At the PBEsol+D3(BJ) level, an atomically thin sheet of CuI-V (3 monolayers) shows an ionization potential of 4.6 eV. Experimentally, CuI (F-43m) has an ionisation energy of 5.2 eV. According to PBE+D3(BJ), α-quartz SiO2(0001) surface (7.3 Å thick film) has an ionization potential of 8.5 eV. Experiment gives SiO2 (amorphous) an ionisation energy of 9.4 eV. According to HSE06@PBE, tetragonal CdZn2Te3(100) surface in I-4m2, no. 119 (6.6 Å thick film) has a theoretical band gap Eg of 2.2 eV. According to r2SCAN+rVV10+SOC, Bi substituting for La in orthorhombic LaScO3 in Pnma (1 in 8) (remark: doubtful: it includes the strain energy of another functional's geometry) has a substitution energy E_sub of 7.0 eV. At the r2SCAN level, NaLi3C2O6 in C2/m (remark: doubtful: the cell and its end members may not have kept one structure) shows an energy relative to the composition-weighted average of Na2CO3 and Li2CO3 in their C2/m forms of 38.21 meV atom⁻¹. According to mBJ, a neutral F vacancy (VF) (next to 1 Mn and 2 Ni) in orthorhombic MnNiF4 in Cmmm, no. 65 (24-atom host supercell) (remark: not the ground state) has a cell spin magnetic moment of 27 Bohr magnetons and a largest on-site spin moment of 4.714 Bohr magnetons. According to PET-OMat-S (machine-learned potential), rhombohedral RuPdSi4 in R-3m, no. 166 has an average volume per atom of 16 Å3/atom. At the LDA level, a (110) surface slab of CoNiAl2 (thickness: approx. 10 Å) (remark: doubtful) shows a work function φ of 5.0 eV. At the optB88-vdW level, monoclinic BiInS3(010) surface in P21/m, no. 11 (3.9 Å thick film) shows an EA of 3.9 eV. According to PBE, tetragonal ZrBrCl in P4/nmm, no. 129 has an average volume per atom of 23 Å3/atom. According to MACE-MPA-0 (machine-learned potential), a P atom occupying an O lattice site (PO) (next to 1 Ti and 2 Zr) in orthorhombic ZrTiO4 in Pmc21, no. 26 (1-in-16 replacement) (remark: doubtful) has a substitution energy E_sub of 6.6 eV. At the LDA level, a neutral P antisite on the Cd site (PCd) in monoclinic Cd2AsP3 in C2, no. 5 (relative to the pure elements, supercell of 24 atoms) (remark: doubtful: it includes the strain energy of another functional's geometry) shows a ΔEf of 2.1 eV. According to LDA, tetragonal NbCo2Al(110) surface in P4/mmm, no. 123 (3.9 Å thick film) (remark: doubtful: it includes the strain energy of another functional's geometry) has a surface energy σ of 2.6 J m⁻². At the PBE level, the (110) surface of NiIn4 in Ccce (5.4 Å film) shows a work function φ of 3.9 eV. At the LDA+U level, a neutral Li vacancy (VLi) in rhombohedral Li2CdMn3O8 in R-3m, no. 166 (28-atom host supercell) shows a cell spin magnetic moment of 17 Bohr magnetons and a largest on-site spin moment of 3.133 Bohr magnetons. According to LDA, a neutral native F interstitial (F_i) in orthorhombic MgF2 in Imma, no. 74 (24-atom host supercell) has a theoretical largest spacing between adjacent energy levels near the Fermi level of 5.820 eV and a theoretical gap between the highest occupied and lowest unoccupied levels of 0.486 eV. When undoped MgF2 (P42/mnm) is measured, the band gap is 12.4 eV (reflectance). At the LDA (VWN) level, a Nb atom occupying a Sn lattice site (NbSn) in hexagonal SnSiGe2 in P63mc, no. 186 (ε_biaxial = +0.8%, strain plane (0001) in the ordered-cell basis, Nb doping level 25%) shows a density of states within about 0.4 eV of the Fermi energy of 0.277 states/eV per atom. At the PBE level, a neutral C vacancy (VC) (next to 6 Hf) in rhombohedral Hf3WC4 in R-3m, no. 166 (relative to the pure elements, supercell of 32 atoms) shows a ΔEf of 1.6 eV. According to PBEsol, Y3AgAu2Mg3 in Amm2 (remark: doubtful: the cell and its end members may not have kept one structure) has an energy relative to the composition-weighted average of YAgMg and YAuMg in their P-62m forms of -0.748 meV atom⁻¹. At the mBJ level, a neutral Mg vacancy (VMg) (site 3 of 3) in orthorhombic Mg7ZnO8 in Cmmm, no. 65 (32-atom host supercell) shows a cell spin magnetic moment of 2 Bohr magnetons and a largest on-site spin moment of 0.427 Bohr magnetons. At the r2SCAN level, the (100) surface of Nb2Mo3 in C2/m (6.5 Å film) shows an average distance from each atom to its closest neighbor of 2.623 Å, a film thickness measured between the outermost atomic centers of 4.858 Å and a shortest nearest-neighbor distance of 2.583 Å. According to HSE06@PBE, an atomically thin sheet of rhombohedral SnZnSSe in R3m, no. 160 (2 monolayers) has a theoretical smallest direct gap of 2.103 eV. According to PBEsol, a neutral Ti antisite on the Ta site (TiTa) in orthorhombic TiTaO4 in Cmmm, no. 65 (24-atom host supercell) has an average nearest-neighbor outward relaxation at the defect site of 0.003 Å and a displacement d_max of the most displaced host atom of 0.091 Å. At the EAM (force field) level, beta-Co(001) surface (12.2 Å thick film) shows a surface energy σ of 2.5 J m⁻². As measured, Co (Fm-3m) has a mean surface energy of 2.282 J/m² (high temperature, near melting point). At the PET-OMAD-S (machine-learned potential) level, a neutral Ag vacancy (VAg) in tetragonal LaAgSb2 in P4/nmm, no. 129 (relative to the pure elements, supercell of 32 atoms) shows a ΔEf of 0.8 eV. According to r2SCAN, zinc-blende SnGe(110) surface (H-capped slab of thickness 8.6 Å) has an ionization potential of 4.6 eV. According to r2SCAN, tetragonal CaIn2Si2 in P4mm, no. 99 has a unit cell dimension a of 4.387 Å and a unit-cell parameter c of 7.240 Å. At the HSE06+D3(BJ) level, rhombohedral CdScInO4 in R3m, no. 160 shows a theoretical band gap Eg of 2.6 eV. According to PBEsol+D3(BJ), hexagonal CdSe(10-10) surface (14.9 Å thick film) (remark: doubtful: it includes the strain energy of another functional's geometry) has a surface energy σ of 0.5 J m⁻². According to Tersoff (force field), tetragonal Si3Ge in P-4m2, no. 115 has a highest zone-center phonon frequency of the computed cell of 518.0 cm^-1 and a mixing energy relative to Si and Ge in the Fd-3m structure of 5.782 meV atom⁻¹. According to PBE0@PBE, an atomically thin sheet of γ-GaSe in R3m, no. 160 (1-layer) has a theoretical band gap Eg of 3.5 eV. In the lab, GaSe (R3m) shows a band gap of 3.5 eV (film, doped, 1 layer, 77 K, Scanning tunnelling spectroscopy). At the PBE level, S substituting for F in LiF in Fm-3m (1 in 27) shows a substitution energy E_sub of 7.4 eV.